Simulation summary

Task: estimate the r2SCAN meta-GGA result for tetragonal FePd9Ti2 (P4/mmm) ([001]–[100] shear strain: +3%).
Answer: electronic density of states near the Fermi level (within about 0.4 eV) 0.477 states/eV per atom, spin polarization near E_F -18.88 % and largest single-site spin moment (m_max) 3.565 μ_B

Q: What does DFT (PBEsol) give for HfPt3Zn2 (P4/mmm)?
A: The formation enthalpy is -0.7 eV/atom.

Task: estimate the TM result for NbPt3 (Pm-3m).
Answer: volume 15 Å^3/atom
As measured, NbPt3 (P21/m) has a volume of 15.35 Å³/atom (diffraction).

Q: What does r2SCAN+D4 give for tetragonal LaCuOTe (lanthanum copper oxytelluride) (P4/nmm) (remark: without LO-TO splitting)?
A: The highest optical phonon frequency at Γ is 412 cm-1.

Task: estimate the HSE06 hybrid DFT result for hexagonal Sb3Te4 (P63/m) (same cell size and shape as Sb3Se4).
Answer: calculated band gap 0.0 eV

Q: What does HSE06 hybrid DFT give for tetragonal I4KLa (P4/mmm)?
A: The formation enthalpy is -1.7 eV/atom.

Task: estimate the DFT (PBEsol) result for monoclinic Ca2Ge2Ir3P2Pd (C2).
Answer: formation enthalpy -0.8 eV/atom

Task: estimate the PBEsol+SOC result for orthorhombic Co5CuPt2 (Cmmm).
Answer: calculated band gap 0.0 eV